Simulation summary

Pb₂Ir₃Se₂ (R3̄m, No. 166); MACE-MPA-0 (machine-learned potential) (remark: doubtful: it relaxed to a cell whose proportions differ from the given one's by over 8%; without LO-TO splitting); highest zone-center phonon frequency: 183 cm-1
AlGaYN₃ (P3m1, No. 156); PET-MAD-S 1.6+D3(BJ) (machine-learned potential) (remark: without LO-TO splitting); highest zone-center phonon frequency: 716 cm-1
B2 RuSc (Pm3̄m, No. 221); DFT-PBE (remark: without LO-TO splitting); highest zone-center phonon frequency: 209 cm-1
B4 ZnO, biaxially strained by -1.6% in the (0001) plane; DFT-PBEsol (remark: without LO-TO splitting); highest zone-center phonon frequency: 548 cm-1; vs observed: unstrained ZnO (P63mc): highest zone-centre phonon = 551.7 cm⁻¹ (single crystal, 10 K, inelastic neutron scattering)